First-principles data

## tetragonal Cd2HgS2Te [I-4m2]
LDA results
atomic volume: 26.8 Å³ per atom

## monoclinic ITl [P21/m]
LDA results
atomic volume: 35.6 Å³ per atom
experiment: ITl (Pm-3m): volume = 36.99 Å³/atom (diffraction)

## monoclinic GdO4Ta [P2/c], +1% biaxial strain in the (001) plane
r2SCAN results
atomic volume: 12.8 Å³ per atom
experiment: unstrained GdO4Ta (P2/c): volume = 12.61 Å³/atom (diffraction)

## Cu2Bi2O2SSe [P4mm], -2.4% uniaxial strain along [001]
rVV10 results
atomic volume: 17.3 Å³ per atom